Calculated properties

orthorhombic lithium metaarsenate [Pnna] by an optimally tuned hybrid (PBE-based) → tuned short-range Hartree–Fock exchange fraction 27.2 %, spread of the WF selected for tuning 0.80 Å²
tetragonal Pd<sub>8</sub>Pt<sub>4</sub>Te<sub>5</sub> [I4/m] by r2SCAN → enthalpy of formation -0.16 eV per atom
orthorhombic gallium monoiodide [Cmcm] by rev-vdW-DF2 → decomposition energy for loss of solid I 0.79 eV per I atom
TlAuSe2 [P4/mbm] by r2SCAN+rVV10 → density ρ 8.72 g/cm³, energy above the lowest-energy combination of other phases -15 meV/atom, atomization energy per atom 3.14 eV per atom, density of states at the Fermi energy 0.06 per eV per atom
triclinic CCsO<sub>4</sub>Pb [P1] by r2SCAN → volume per atom 17.8 Å3/atom
orthorhombic lead nickelate [Pnma] by r2SCAN+U → enthalpy of formation -1.13 eV per atom
monoclinic Na<sub>3</sub>O<sub>5</sub>PZn [P2<sub>1</sub>/c] by r2SCAN → enthalpy of formation -2.18 eV per atom
monoclinic O<sub>5</sub>Tl<sub>4</sub>W [P2<sub>1</sub>] by r2SCAN → volume per atom 24.8 Å3/atom
TlLuCdTe3 [Cmcm] by HSE06 → computed minimum direct band gap 2.18 eV
RbGeI3 [Pm-3m] by HSEsol → enthalpy of formation -0.83 eV per atom
tetragonal NaSn<sub>2</sub>Tl [P4/mmm] by r2SCAN → density ρ 7.18 g/cm³, atomization energy per atom 2.48 eV per atom, density of states at the Fermi energy 0.51 per eV per atom
orthorhombic FeIrRu [Amm2] by r2SCAN → enthalpy of formation -0.02 eV per atom
K2NiBrCl4 [P4/mmm] by r2SCAN+U+rVV10 → largest atomic magnetic moment 1.30 Bohr magnetons, J<sub>s</sub> 0.05 T
rhombohedral AsNaTe<sub>2</sub> [R-3m] by HSE06 → computed band gap E<sub>g</sub> 1.21 eV
monoclinic Cu<sub>2</sub>MoO<sub>5</sub> [Cm] by HSE06 → computed minimum direct band gap 2.98 eV
orthorhombic CaGeLi<sub>2</sub> [Pmmn] by HSE06 → density ρ 2.50 g/cm³, energy above the lowest-energy combination of other phases -36 meV/atom
tetragonal N<sub>2</sub>SrTi [P4/nmm] by r2SCAN → density ρ 4.68 g/cm³, atomization energy per atom 5.62 eV per atom
tetragonal AlBN<sub>2</sub> [I-42d] by HSE06 → computed band gap E<sub>g</sub> 4.17 eV
orthorhombic F<sub>3</sub>HfW [Pmmm] by r2SCAN → density ρ 7.28 g/cm³, energy above the lowest-energy combination of other phases 1383 meV/atom, atomization energy per atom 5.09 eV per atom, density of states at the Fermi energy 0.24 per eV per atom
rhombohedral cesium germanium chloride [R3m] by rev-vdW-DF2 → computed band gap E<sub>g</sub> 1.64 eV
trigonal Co<sub>3</sub>Li<sub>8</sub>O<sub>12</sub>Ru [P3m1] by r2SCAN+U → enthalpy of formation -1.69 eV per atom
CsSnF3 [Cmcm] by r2SCAN+rVV10 → enthalpy of formation -2.73 eV per atom
SrAuBi [P63mc] by r2SCAN → volume per atom 30.7 Å3/atom; vs observed: SrAuBi (P63/mmc): volume 28.80 Å³/atom (diffraction)
perovskite lanthanum lutetium oxide by PBE → enthalpy of formation -3.46 eV per atom